Calculated properties

When MgPt3 in Pm-3m is calculated with r2SCAN+rVV10, the average volume per atom is 15 Å³/atom. Experiment gives MgPt3 (P4/mmm) a volume of 14.00 Å³/atom (diffraction).
We ran r2SCAN on TiW₂B₄ in Immm, orthorhombic and found that its average volume per atom is 10 Å³/atom.
When K₂Ca₇ in P3̄m1, trigonal is calculated with r2SCAN+rVV10, the average volume per atom is 47 Å³/atom.
When Hf(CN₂)₂ in P2₁/c, monoclinic is calculated with r2SCAN, the average volume per atom is 17 Å³/atom.
When Ru₂GaAlGe in Cmcm, orthorhombic is calculated with r2SCAN-L, the average volume per atom is 14 Å³/atom.
When MgSc₇In₈Te₁₆ in C2/m, monoclinic is calculated with r2SCAN, the average volume per atom is 31 Å³/atom.
We ran optB86b-vdW on MoAsTe₂ in P3̄m1, trigonal and found that its average volume per atom is 25 Å³/atom.
When Hf₄Zr₃TiO₁₆ in P1, triclinic is calculated with r2SCAN, the average volume per atom is 11 Å³/atom.